First-principles data

Formula & Space group & Case & lab value & Method & Remark & Result \\
\hline
TbNiIrAs2 & P4/nmm & - & - & DFT-r2SCAN & - & bulk modulus 158 GPa \\
Rb$_3$Na(TeO$_3$)$_2$ & #147 & - & - & r2SCAN+rVV10 & - & density-of-states mass of the electrons 2.10 mₑ; density-of-states mass of the holes 2.10 mₑ; electrons' least distance to the next band, among the states near their edge 0.67 eV; electron mass in the lightest direction 1.23 mₑ; electron mass in the heaviest direction 1.83 mₑ; distance from the electrons' edge to the other spin's 0.00 eV \\
(0001)-oriented Ni$_4$Ga$_2$Ge$_5$ surface & #166 & no spin & - & DFT-r2SCAN & - & work function 4.53 eV \\
Zn$_3$MoN$_4$ & #61 & - & - & DFT-r2SCAN & - & shear modulus 58 GPa; Young's modulus 155 GPa \\
Ag2Hg2TiF18 & P-3 & - & - & r2SCAN+rVV10 & with spin-orbit coupling & energy above competing phases 45 meV/atom \\
(211)-oriented pyrochlore Dy$_2$Mn$_2$O$_7$ surface & - & - & - & DFT-r2SCAN & 4f levels left out & ionization energy 5.26 eV \\
Os$_3$Ir$_2$B & #187 & - & - & DFT-r2SCAN & - & formation energy -0.06 eV/atom \\
Tl4Cu11Sn3O18 & C2/m & - & - & r2SCAN+U+rVV10 & - & bulk modulus 62 GPa \\
MgZr$_{16}$HgC$_8$Te$_6$ & #174 & - & - & DFT-r2SCAN & - & density 7.23 g/cm³; energy above competing phases 36 meV/atom; cohesive energy 6.17 eV/atom; states at Fermi level 0.29 per eV per atom \\
(011)-oriented BaAl$_2$Te$_4$ surface & #66 & - & - & r2SCAN+rVV10 & - & surface energy 0.31 J/m2 \\
Dy$_2$O$_3$ & #60 & - & Dy2O3 (Ia-3): highest zone-centre phonon 589 cm⁻¹ (powder, Raman) & r2SCAN, harmonic & - & lowest optical phonon at Γ (negative if imaginary) by r2SCAN 74 cm⁻¹; highest phonon at Γ without the LO shift by r2SCAN 578 cm⁻¹; lowest phonon among the waves that double the cell (negative if imaginary) by r2SCAN 53 cm⁻¹; most imaginary phonon (negative, or 0 if there is none) by r2SCAN 0 cm⁻¹; top of the phonon spectrum by r2SCAN 609 cm⁻¹; mean phonon frequency by r2SCAN 295 cm⁻¹ \\
MgWO4 & Cmcm & - & - & r2SCAN+U & - & net magnetic moment 0.00 μB/atom \\